First-principles data

compound & space group & theory & remark & result & lab value \\
\hline
Co2Ni5Si & P4/mmm & r²SCAN & - & mass density 8.64 g/cc; signed distance to the hull of all other phases (positive above) 36 meV/atom; cohesion energy 4.87 eV per atom; density of states at the Fermi level 0.61 per eV per atom & - \\
GeOs4Te7(10-11) & R3, no. 146 & r²SCAN & - & surface formation energy 0.85 J/m² & - \\
Rh2AgF7(110) & Imma, no. 74 & r²SCAN & may be polar & surface formation energy 0.73 J/m² & - \\
MnBa3O5 & I4/mcm, no. 140 & r²SCAN & - & calculated electronic band gap 1.07 eV & - \\
6H-TiBaO3 & - & r²SCAN & - & mass density 5.86 g/cc; signed distance to the hull of all other phases (positive above) 8 meV/atom; cohesion energy 6.44 eV per atom & density = 5.8 g/cm³ (hexagonal) \\
monoclinic TaLaO4(10-2) & - & r²SCAN & - & surface formation energy 1.01 J/m² & - \\
OsAc5S4(001) & I4/m, no. 87 & the study of a molecule's splitting in DFT (r²SCAN, on a path from the gas that only a learned potential relaxed) & on (001) & N2 dissociation barrier starting from the gas-phase molecule at the r2SCAN level 0.00 eV & - \\
NbAgK2S4 & Fddd, no. 70 & r²SCAN+rVV10 & - & volume 26.9 A^3/atom & volume = 27.62 Å³/atom (diffraction) \\